Simulation summary

lithium calcium antimonide (Li₄CaSb₂) (R3̄m) was studied in HSE06 hybrid DFT, where its computed band gap Eg equals 1.2 eV.
Within HSE06 hybrid DFT, the (110) surface of ScAlN2 (P4/nmm) (10.8 Å film) is found to have a computed band gap Eg of 1.9 eV.
The (111) surface plane of uranium germanide (UGe₃) (Pm3̄m) (slab thickness = 9.6 Å) was studied in HSE06 hybrid DFT, where its computed band gap Eg equals 0.0 eV. In experiments on bulk UGe3 (Pm-3m), the band gap is 0 eV (a metal, no gap).
Within HSE06 hybrid DFT, a (101)-oriented film of scandium silver arsenide (ScAgAs₂) (~11 Å thick, indexed on the ordered crystal's axes, outermost Ag replaced by Pd) is found to have a computed band gap Eg of 0.0 eV.
The (111) surface plane of TaH₂ (tantalum dihydride) (Fm3̄m) (slab thickness = 5.2 Å) was studied in r2SCAN meta-GGA, where its computed band gap Eg equals 0.0 eV.
The (101) surface of InTe (I4/mcm) (5.4 Å film) was studied in GGA-PBEsol, where its computed band gap Eg equals 0.5 eV. In the lab, bulk InTe (I4/mcm) shows a band gap of 0.22 eV (polycrystal, optical absorption).
Within HSEsol, the (101) surface plane of ZnSe (zinc(II) selenide) (P4₂/mnm) (slab thickness = 10.4 Å) is found to have a computed band gap Eg of 2.9 eV. In experiments on bulk ZnSe (cubic, F-43m), the band gap is 2.6 eV.
Within HSE03, the (101) surface plane of Hf-Al-Pb compound Hf₅AlPb₂ (I4/mcm) (slab thickness = 4.9 Å) is found to have a computed band gap Eg of 0.0 eV.